Calculated properties

compound  symmetry  functional  remark  atomic volume [Å³ per atom]  experiment
zircon dysprosium orthovanadate  -  BLYP  -  14.0  volume 13.34 Å³/atom (diffraction)
cubic Al2Gd  Fd-3m, no. 227  r²SCAN+rVV10  -  20.3  -
orthorhombic bismuth selenide iodide (BiSeI)  Pnma, no. 62  HSE  it relaxed far from the starting structure  36.5  volume 32.34 Å³/atom (293 K, diffraction)
monoclinic CuCdSe2O6  P21/c, no. 14  optB86b-vdW  -  14.2  volume 14.13 Å³/atom (293 K, diffraction)
triclinic BiAgP2S6  P-1, no. 2  r²SCAN+D3  -  21.8  volume 21.67 Å³/atom (293 K, diffraction)
Pb2O3  P21/c  MS2  -  15.5  volume 15.28 Å³/atom (diffraction)
Ag3CuS2  I41/amd  r²SCAN+rVV10  -  17.6  volume 18.41 Å³/atom (diffraction)
Ti2LiO4 spinel  -  optB86b-vdW  -  10.5  volume 10.55 Å³/atom (diffraction)
monoclinic CdNa2Ge2Se6  Cc, no. 9  rev-vdW-DF2  -  27.7  volume 27.11 Å³/atom (296 K, diffraction)
D024 Pd3Ti  -  PBE+D3  -  14.5  Pd3Ti (Pm-3m): volume 13.94 Å³/atom (diffraction)
orthorhombic NiLa  Cmcm, no. 63  HSE06+D3  -  21.1  -
orthorhombic Rb3Ti3O20P5  Pca21, no. 29  LDA  -  13.4  -
T′-neodymium copper oxide  -  revPBE  -  14.3  volume 13.53 Å³/atom (diffraction)
hcp thulium  -  r²SCANh  -  30.8  volume 30.27 Å³/atom (diffraction)
tolbachite (CuCl2)  C2/m  r²SCAN  -  22.9  volume 21.92 Å³/atom (diffraction)
marcasite-type RuP2  Pnnm  B3LYP  -  15.0  volume 14.42 Å³/atom (diffraction)
strontianite (SrCO3)  Pnma  PET-OMATPES (a learned potential that was trained on r²SCAN), at its own relaxed structure and not DFT's  -  12.9  volume 12.76 Å³/atom (diffraction)
tetragonal anhydrous lithium hydroxide (LiOH)  P4/nmm, no. 129  r²SCAN+D4  -  8.6  volume 9.08 Å³/atom (diffraction)
NiNb2O6  Pbcn  BEEF-vdW  -  11.6  volume 11.16 Å³/atom (diffraction)
t-sodium tetrathiophosphate  -  LAK  -  21.2  volume 21.44 Å³/atom (300 K, diffraction)
Magnéli phase tetravanadium heptoxide  -  HSE  -  10.1  volume 9.82 Å³/atom (diffraction)
trigonal magnesium dibromide (MgBr2)  P-3m1, no. 164  LDA  -  25.0  -
hcp holmium  -  revPBE  -  32.4  volume 31.12 Å³/atom (diffraction)
monoclinic potassium triborate (KB3O5)  P21/c, no. 14  revTPSS  -  12.4  -